r2SCAN meta-GGA gives tetragonal ErNi4P2 (P42/mnm) a volume of 13 Å³ per atom. r2SCAN meta-GGA predicts that GdTaB4 (P6/mmm) has a volume of 10 Å³ per atom. r2SCAN meta-GGA gives orthorhombic LiAlH4 (C2221) a volume of 14 Å³ per atom. In experiments on LiAlH4 (P21/c), the volume is 11.47 Å³/atom (diffraction). r2SCAN meta-GGA gives monoclinic Sm4Mg14Ni3Cd3 (Pm) a volume of 22 Å³ per atom. r2SCAN+rVV10 gives tetragonal Zr2Ti3MoCu2 (P4mm) a volume of 17 Å³ per atom. GGA-PBE gives cubic Sc3Ge (Pm-3m) a volume of 21 Å³ per atom. r2SCAN meta-GGA gives orthorhombic Ca2Pd2Ag (Immm) a volume of 22 Å³ per atom. r2SCAN+rVV10 predicts that trigonal La2IrBr2 (P-3m1) has a volume of 31 Å³ per atom. r2SCAN+rVV10 predicts that trigonal GeAs4Te4 (P-3m1) has a volume of 26 Å³ per atom. r2SCAN meta-GGA gives hexagonal Na3Ca3GaP4 (P63mc) a volume of 23 Å³ per atom. When it is measured, the volume is 23.31 Å³/atom (200 K, diffraction). r2SCAN meta-GGA gives Ba2LuNbO6 (Fm-3m) a volume of 15 Å³ per atom. r2SCAN+rVV10 predicts that rhombohedral Na2HfTeO6 (R-3) has a volume of 12 Å³ per atom. HSE06 hybrid DFT predicts that orthorhombic NaSmO2 (Cccm) has a volume of 15 Å³ per atom. GGA-PBE predicts that NaLi2 (P6/mmm) has a volume of 26 Å³ per atom. r2SCAN+rVV10 predicts that tetragonal Cs5InS4 (I-4) has a volume of 40 Å³ per atom. HSE06 hybrid DFT gives rhombohedral Sr2LaTaO6 (R-3) a volume of 15 Å³ per atom.